Compound & Symmetry & System & Functional & Mean atomic volume [Å^3/atom] & experiment \\
\hline
Al$_{6}$TaTi & C2/m & (001) in-plane biaxial strain of -1% & GGA-PBEsol & 15.4 & - \\
Mg3Au & P63/mmc & - & GGA-PBE & 19.3 & volume = 19.72 Å³/atom (diffraction) \\